First-principles data

crystal	space group	system	theory	result	measured
Ca3NiIrO6	R-3c	-	PBE+U	a 9.221 Å; length of lattice vector c 11.07 Å	-
CdZnVO$_{4}$	P4$_{3}$22	-	PBE+U	a 6.276 Å; length of lattice vector c 8.629 Å	-
B$_{3}$AlN$_{2}$As$_{2}$	P3m1	-	GGA-PBEsol	a 3.128 Å; length of lattice vector c 10.46 Å; mass density 4.444 g/cm^3; mean NN distance 1.759 Å	-
Pt2NiAg2Cu7	Pmmm	-2.4% biaxial strain in the (001) plane	GGA-PBEsol	a 3.527 Å; unit-cell parameter b 3.703 Å; length of lattice vector c 11.57 Å; mass density 12.19 g/cm^3; mean NN distance 2.552 Å; smallest first-neighbour distance of copper 2.543 Å	-
TiAl	R$\bar{3}$m	-	GGA-PBE	a 2.882 Å; length of lattice vector c 14.01 Å; mass density 3.700 g/cm^3; mean NN distance 2.867 Å	TiAl (L1_0, P4/mmm): density = 3.89 g/cm³
TiVMnFe	P4mm	external pressure of 5 GPa	GGA-PBEsol	a 2.861 Å; length of lattice vector c 5.747 Å; mass density 7.398 g/cm^3; mean NN distance 2.461 Å; smallest first-neighbour distance of iron 2.471 Å; d$_{max}$ from Fe to its first coordination shell 2.977 Å	-
Be2Cd2HgSe5	P3m1	-	GGA-PBE	a 4.068 Å; length of lattice vector c 34.54 Å; mass density 5.624 g/cm^3; mean NN distance 2.447 Å	-
Sr$_{2}$LaNbO$_{6}$	Pmm2	under biaxial strain of -3% in the (001) plane	GGA-PBEsol	a 3.873 Å; unit-cell parameter b 7.597 Å; length of lattice vector c 5.661 Å; mass density 5.015 g/cm^3; mean NN distance 2.083 Å; smallest first-neighbour distance of oxygen 1.857 Å	-
Cd$_{3}$MnAs$_{2}$I$_{2}$	P3m1	ferromagnetic configuration	GGA-PBEsol	a 4.461 Å; length of lattice vector c 14.82 Å; mass density 5.175 g/cm^3; mean NN distance 2.611 Å	-
KEuCr$_{4}$As$_{4}$	P4/mmm	-	PBE+U	a 4.107 Å; length of lattice vector c 12.79 Å	-
GeS	-	ultrathin sheet, uniaxial strain of +0.8% in the sheet plane, transverse to the shortest primitive vector	GGA-PBEsol	a 3.729 Å; mean NN distance 2.377 Å; geometric thickness (center to center of the outermost atoms) 2.418 Å; smallest first-neighbour distance of germanium 2.377 Å; d$_{max}$ from Ge to its first coordination shell 2.503 Å; in-plane lateral strain -0.406 %	-
cotunnite-type SrH$_{2}$	Pnma	-	GGA-PBEsol	a 6.241 Å; unit-cell parameter b 3.810 Å; length of lattice vector c 7.194 Å; mass density 3.480 g/cm^3; mean NN distance 2.447 Å	a = 6.361, b = 3.857, c = 7.303 Å (293 K, diffraction, on the paper's own axes), density = 3.27 g/cm³ (distorted PbCl2 type)
Ce$_{2}$MnN$_{2}$Cl$_{2}$	I4/mmm	-	GGA-PBEsol	a 3.732 Å; length of lattice vector c 16.11 Å; mass density 6.423 g/cm^3; mean NN distance 2.369 Å; smallest first-neighbour distance of nitrogen 1.866 Å; d$_{max}$ from N to its first coordination shell 1.866 Å	-
W2Ni3Si	P63/mmc	-	GGA-PBE	a 4.751 Å; length of lattice vector c 7.545 Å; mass density 12.88 g/cm^3; mean NN distance 2.469 Å; smallest first-neighbour distance of silicon 2.345 Å; d$_{max}$ from Si to its first coordination shell 2.345 Å	-
WNbTe3S	-	2D form	r²SCAN	a 7.059 Å; unit-cell parameter b 12.26 Å; mean NN distance 2.596 Å; geometric thickness (center to center of the outermost atoms) 3.907 Å	-
NaInF$_{4}$	R$\bar{3}$m	-	GGA-PBEsol	a 3.822 Å; length of lattice vector c 18.21 Å; mass density 4.621 g/cm^3; mean NN distance 2.180 Å	-
Ga$_{2}$NAs	Cm	under biaxial strain of +0.5% in the (001) plane	r²SCAN	a 13.46 Å; unit-cell parameter b 3.608 Å; length of lattice vector c 8.550 Å; mass density 5.696 g/cm^3; mean NN distance 2.124 Å; smallest first-neighbour distance of gallium 1.938 Å	-
SiC	I$\bar{4}$m2	under biaxial strain of -2% in the (001) plane	GGA-PBEsol	a 2.900 Å; length of lattice vector c 24.45 Å; mass density 3.238 g/cm^3; mean NN distance 1.798 Å; smallest first-neighbour distance of carbon 1.688 Å; d$_{max}$ from C to its first coordination shell 1.866 Å	unstrained SiC (6H, P63mc): density = 3210 kg/m³, or 3.21 g/cm³ (300 K)
ordered In$_{0.8}$Al$_{0.2}$As	Cm	uniaxial strain ε = +1.5% along [010]	GGA-PBEsol	a 14.05 Å; unit-cell parameter b 4.314 Å; length of lattice vector c 10.37 Å; mass density 5.251 g/cm^3; mean NN distance 2.568 Å; smallest first-neighbour distance of indium 2.627 Å	-
Mg$_{2}$CdZnS$_{4}$	Cm	-	GGA-PBEsol	a 14.62 Å; unit-cell parameter b 3.978 Å; length of lattice vector c 6.924 Å; mass density 3.315 g/cm^3; mean NN distance 2.393 Å; cell angle beta (conventional cell) 118.0 degrees	-
γ′-TaCo$_{3}$	-	-	GGA-PBEsol	a 3.588 Å; mass density 12.87 g/cm^3; mean NN distance 2.537 Å; smallest first-neighbour distance of cobalt 2.537 Å; d$_{max}$ from Co to its first coordination shell 2.537 Å	a = 3.647 Å (α, fcc), density = 12.25 g/cm³ (α, Cu3Au type, X-ray density, metastable phase, X-ray diffraction)
ordered In$_{0.5}$Ga$_{0.5}$Se	P$\bar{6}$m2	-	r2SCAN+D3(BJ)	a 3.881 Å; length of lattice vector c 16.57 Å; mass density 5.263 g/cm^3; mean NN distance 2.539 Å; smallest first-neighbour distance of gallium 2.435 Å; d$_{max}$ from Ga to its first coordination shell 2.495 Å	-
Ba$_{2}$InNbO$_{6}$	P4/mmm	under biaxial strain of -1% in the (001) plane	GGA-PBE	a 4.128 Å; length of lattice vector c 8.591 Å; mass density 6.561 g/cm^3; mean NN distance 2.191 Å; smallest first-neighbour distance of indium 2.064 Å; d$_{max}$ from In to its first coordination shell 2.347 Å	-
γ-TiCu	P4/nmm	-	GGA-PBE	a 3.123 Å; length of lattice vector c 5.926 Å; mass density 6.402 g/cm^3; mean NN distance 2.606 Å; smallest first-neighbour distance of copper 2.568 Å; d$_{max}$ from Cu to its first coordination shell 3.161 Å	a = 3.12, c = 5.92 Å (B11); TiCu (amorphous): density = 6.25 g/cm³
Hf$_{2}$GeSiO$_{8}$	I$\bar{4}$	external pressure of 3 GPa	GGA-PBEsol	a 4.763 Å; length of lattice vector c 10.35 Å; mass density 8.283 g/cm^3; mean NN distance 1.781 Å; smallest first-neighbour distance of hafnium 2.084 Å; d$_{max}$ from Hf to its first coordination shell 2.261 Å	-
NaMnAs	P4/nmm	under biaxial strain of -2.4% in the (110) plane	GGA-PBEsol	a 4.006 Å; length of lattice vector c 6.857 Å; mass density 4.617 g/cm^3; mean NN distance 2.628 Å; smallest first-neighbour distance of sodium 2.955 Å; d$_{max}$ from Na to its first coordination shell 3.499 Å	unstrained NaMnAs (Cu2Sb type, P4/nmm): density = 4.09 g/cm³ (measured density); unstrained NaMnAs (P4/nmm): a = 4.213, c = 7.096 Å (high-resolution X-ray diffraction)
ordered W$_{0.5}$Mo$_{0.5}$Se$_{2}$	P$\bar{6}$m2	under biaxial strain of -1.2% in the (0001) plane	PBE+D3(BJ)	a 3.240 Å; length of lattice vector c 12.82 Å; mass density 8.486 g/cm^3; mean NN distance 2.525 Å; smallest first-neighbour distance of tungsten 2.529 Å; d$_{max}$ from W to its first coordination shell 2.529 Å	-
FeB-type TiSi	Pnma	-	r²SCAN	a 6.511 Å; unit-cell parameter b 3.635 Å; length of lattice vector c 4.992 Å; mass density 4.270 g/cm^3; mean NN distance 2.477 Å	a = 6.55, b = 3.64, c = 4.99 Å (published cell of synthetic TiSi, on the paper's own axes), density = 4.21 g/cm³ (X-ray)
Mg$_{3}$PAs	Pmm2	under biaxial strain of +1.5% in the (010) plane	GGA-PBEsol	a 4.295 Å; unit-cell parameter b 4.300 Å; length of lattice vector c 6.292 Å; mass density 2.555 g/cm^3; mean NN distance 2.625 Å; smallest first-neighbour distance of arsenic 2.645 Å	-
NbSnS$_{2}$	P6$_{3}$/mmc	external pressure of 6 GPa	r²SCAN	a 3.264 Å; length of lattice vector c 17.09 Å; mass density 5.809 g/cm^3; mean NN distance 2.513 Å; smallest first-neighbour distance of niobium 2.448 Å; d$_{max}$ from Nb to its first coordination shell 2.448 Å	NbSnS2 (P63/mmc) at ambient pressure: density = 5.51 g/cm³ (X-ray density, X-ray powder diffraction); NbSnS2 (hexagonal, Sn-intercalated NbS2, P63/mmc) at ambient pressure: a = 3.324, c = 17.37 Å
GaSc3N4	Pmm2	-	GGA-PBE	a 3.627 Å; unit-cell parameter b 4.520 Å; length of lattice vector c 6.373 Å; mass density 4.141 g/cm^3; mean NN distance 2.081 Å; smallest first-neighbour distance of scandium 2.073 Å	-
K$_{3}$Mn$_{2}$O$_{2}$F$_{7}$	C2/c	-	PBE+U	a 5.902 Å; unit-cell parameter b 10.05 Å; length of lattice vector c 14.74 Å; cell angle beta (conventional cell) 91.30 degrees	-